{"compound": "tetragonal LaMnZn2", "space_group": "P4/mmm, no. 123", "method": "SevenNet-l3i5 (machine-learned potential)", "volume [Å³/atom]": 19.2}
{"compound": "M'-YTaO4", "system": "under 5 GPa pressure", "method": "BLYP", "volume [Å³/atom]": 12.5, "expt.": "YTaO4 (P2/c) at ambient pressure: volume 12.22 Å³/atom (diffraction)"}
{"compound": "orthorhombic MnP", "space_group": "Pnma, no. 62", "method": "DFT-LDA", "remark": "doubtful: a missing or small moment may come from starting with too little spin, or none", "volume [Å³/atom]": 10.8, "expt.": "volume 12.34 Å³/atom (diffraction)"}
{"compound": "orthorhombic MgPb", "space_group": "Pmma, no. 51", "system": "+3% (001) biaxial strain", "method": "EAM (force field)", "remark": "doubtful: it relaxed to a cell whose proportions differ from the given one's by over 8%", "volume [Å³/atom]": 26.4}
{"compound": "orthorhombic Ag2Se", "space_group": "Cmcm, no. 63", "system": "relaxed from Cmcm", "method": "DFT (PBE)", "remark": "doubtful: it relaxed to a cell whose proportions differ from the given one's by over 8%", "volume [Å³/atom]": 24.8, "expt.": "Ag2Se (P212121): volume 19.86 Å³/atom (290 K, diffraction)"}
{"compound": "rhombohedral Hf2Ti2C3N", "space_group": "R3m, no. 160", "system": "under 12 GPa pressure", "method": "MACE-MPA-0 (machine-learned potential)", "volume [Å³/atom]": 10.8}
{"compound": "Ta3Ge4Si2", "space_group": "C222", "system": "-2% uniaxial strain along [001]", "method": "PET-MAD-S 1.6 (machine-learned potential)", "volume [Å³/atom]": 15.2}
{"compound": "tetragonal LaCuMo2O6", "space_group": "P4/mmm, no. 123", "method": "r2SCAN+D3(BJ)", "volume [Å³/atom]": 12.1}
{"compound": "SrGeTeO6", "space_group": "P312", "method": "r2SCAN meta-GGA", "volume [Å³/atom]": 13.5, "expt.": "volume 13.34 Å³/atom (diffraction)"}
{"compound": "monoclinic TaWTi6C8", "space_group": "P2/m, no. 10", "system": "-2.25% uniaxial strain parallel to [010]", "method": "GFN1-xTB (tight binding)", "volume [Å³/atom]": 9.4}
{"compound": "SrCaTiSnO6", "space_group": "I-4", "system": "-1.5% biaxial strain in the (100) plane", "method": "DFT (PBE)", "volume [Å³/atom]": 12.3}
{"compound": "greenockite (CdS)", "system": "-2.4% uniaxial strain parallel to [11-20]", "method": "Stillinger-Weber (force field)", "volume [Å³/atom]": 24.5, "expt.": "unstrained CdS (P63mc): volume 25.12 Å³/atom (diffraction)"}
{"compound": "CuGe2Sn3O6", "space_group": "P4mm", "method": "rev-vdW-DF2", "volume [Å³/atom]": 16.1}
{"compound": "rhombohedral CdHgSSe", "space_group": "R3m, no. 160", "method": "Stillinger-Weber (force field)", "volume [Å³/atom]": 26.4}
{"compound": "cubic CoCuAl", "space_group": "F-43m, no. 216", "method": "MS2", "volume [Å³/atom]": 13.5}
{"compound": "LiZrPt2", "space_group": "Fm-3m", "system": "at 2 GPa", "method": "PET-MAD-S 1.6 (machine-learned potential)", "volume [Å³/atom]": 16.2}
{"compound": "orthorhombic SrNiCO4", "space_group": "Ccc2, no. 37", "method": "PBE+U", "volume [Å³/atom]": 15.1}
{"compound": "trigonal TaMoSe2Te2", "space_group": "P3m1, no. 156", "system": "+2.4% (0001) biaxial strain", "method": "DFT-LDA", "volume [Å³/atom]": 23.2}
{"compound": "trigonal WMo2ReS8", "space_group": "P3m1, no. 156", "method": "PBE+D3(BJ)", "volume [Å³/atom]": 17.2}
{"compound": "orthorhombic Fe2PtNi", "space_group": "Cmmm, no. 65", "system": "-2% (010) biaxial strain", "method": "MACE-MPA-0 (machine-learned potential)", "volume [Å³/atom]": 12.7}
{"compound": "SnCO4", "space_group": "C2/m", "method": "DFT (PBEsol)", "volume [Å³/atom]": 13.2}
{"compound": "YScAl2N4", "space_group": "Pmm2", "system": "-1.5% uniaxial strain along [100]", "method": "DFT-LDA", "volume [Å³/atom]": 10.3}
{"compound": "tetragonal AgMnRhF6", "space_group": "P42nm, no. 102", "method": "PBE+U", "volume [Å³/atom]": 14.5}
{"compound": "TiO2-II", "space_group": "Pbcn, no. 60", "method": "DFT (PBEsol)", "volume [Å³/atom]": 10.2, "expt.": "TiO2 (P42/mnm): volume 10.38 Å³/atom (diffraction)"}